DFT results

Calculations on CuPt-ordered InGaP2 (R3m) (+3% biaxial strain in the (10-10) plane) with GFN1-xTB (tight binding) yield an energy relative to the unstrained structure of 16.87 meV atom⁻¹ and a ⟨σ∥⟩ (tension positive) of 3.636 GPa.
Calculations on V2Cu5Pd (C222) with PBEsol (remark: not the ground state) yield a near-Fermi-level density of states (DOS, window half-width ≈ 0.4 eV) of 0.965 states/eV per atom, a spin polarization near the Fermi level of 31.74 %, a Hill shear modulus of 57.38 GPa, an E_Hill of 154.9 GPa, a highest phonon frequency at q = 0 for the cell used in the calculation of 272.6 1/cm and a largest on-site spin moment of 1.176 μB.
With LDA, we obtain for Cs₂K₂ZnSb₂ (R3̄m, no. 166) a calculated Eg of 1.06 eV.
Calculations on Ag₂MgGeS₂Te₂ (Fmm2, no. 42) with BEEF-vdW yield a near-Fermi-level density of states (DOS, window half-width ≈ 0.2 eV) of 0.099 states/eV per atom.
Calculations on SnBrI3 (P21) (at 1 GPa) with rVV10 yield a longest Br bond length in the first coordination shell of 2.524 Å and a volume strain εV of -7.946 %.
Calculations on Ti3InN (Pm-3m) with PET-OMat-S (machine-learned potential) yield an atomic volume of 14.9 A^3/atom.
Calculations on CoNi₂Ru (I4/mmm, no. 139) with PBEsol yield a polycrystalline transverse sound velocity of 3.550 km s⁻¹ and a Debye temperature from elastic constants of 529.9 K.
With r²SCAN, we obtain for CaZn₃SeTe₃ (R3m, no. 160) (at 6 GPa) an average ε∞ of 6.582, a directionally averaged long-wavelength refractive index of 2.566 and a ne − no of -0.130.
Calculations on AlIn₃Se₄ (Pm3̄m, no. 221) with PET-OMat-S (machine-learned potential) yield a formation energy of -0.40 eV per atom.
With PBEsol, we obtain for CsCl-type NiMn (ε_[001] = +4.5%, uniaxial) an atomic volume of 11.8 A^3/atom. When unstrained NiMn (Pm-3m) is measured, the volume is 13.23 Å³/atom (diffraction).
With r²SCAN, we obtain for MoPt2-type VPt₂ (remark: without LO-TO splitting) a highest Γ-point phonon frequency of 231 1/cm.
Calculations on AuCu₅Sn₂ (Amm2, no. 38) with PBEsol yield a calculated Eg of 0.00 eV.
With r²SCAN, we obtain for potassium iodate (P6₃, no. 173) an atomic volume of 24.2 A^3/atom. As measured, KIO3 (P1) has a volume of 17.78 Å³/atom (diffraction).
Calculations on Zr3C2 (R-3m) with r²SCAN yield a ρab (phonon-limited, 300 K) of 18.26 μΩ cm, a c-axis ρe-ph at 300 K of 38.09 μΩ cm, an electron-phonon mass enhancement parameter λ of 0.200 and an electronic mean free path ℓ at 300 K of 9.974 nm.
Calculations on Ca₃Cd₂Cu₂As₄ (P3̄m1, no. 164) with HLE17 yield a hole effective mass mh* harmonically averaged over directions of 0.135 m₀.
With PBEsol, we obtain for CoSbTe (P2₁3, no. 198) (remark: doubtful: the gap is so narrow that the bands may be inverted) a hole effective mass mh* harmonically averaged over directions of 0.319 m₀.
With r²SCAN, we obtain for ScNb₅ (Cmmm, no. 65) a near-Fermi-level density of states (DOS, window half-width ≈ 0.2 eV) of 1.472 states/eV per atom, a direction-averaged Drude plasma frequency of 5.000 eV and a direction-averaged ρλ of 7.889 10⁻¹⁶ Ω m².
Calculations on delafossite CuAlO2 (R-3m) with PBEsol (remark: without LO-TO splitting) yield a highest Γ-point phonon frequency of 757 1/cm. When it is measured, the highest zone-centre phonon is 767.2 cm⁻¹ (rhombohedral delafossite, Raman spectroscopy).
Calculations on Zr₃Cu (P4/mmm, no. 123) with HISS yield a near-Fermi-level density of states (DOS, window half-width ≈ 0.2 eV) of 0.507 states/eV per atom.
With MS0, we obtain for Ca₂ScTaO₆ (R3̄, no. 148) an electron effective mass m* of 0.83 m₀.
Calculations on GaAl₆P₄As₃ (R3m, no. 160) (biaxial ε∥ = +1%, (112̄0) plane) with PBEsol yield a calculated Eg of 1.17 eV.
With PBEsol, we obtain for ScAgF₄ (P4/mmm, no. 123) an average ε∞ of 3.150, a directionally averaged long-wavelength refractive index of 1.775 and a ne − no of 0.024.
Calculations on Rb2KTlI4 (P2/m) with PET-OMat-S (machine-learned potential) yield a frequency of the lowest Γ-point optical mode (negative values denote imaginary frequencies) of 22.09 1/cm.
With PBEsol, we obtain for Cs2HgPo2 (C2/m) (+1.5% uniaxial strain along [001], other dimensions held) a calculated minimum direct band gap of 1.135 eV.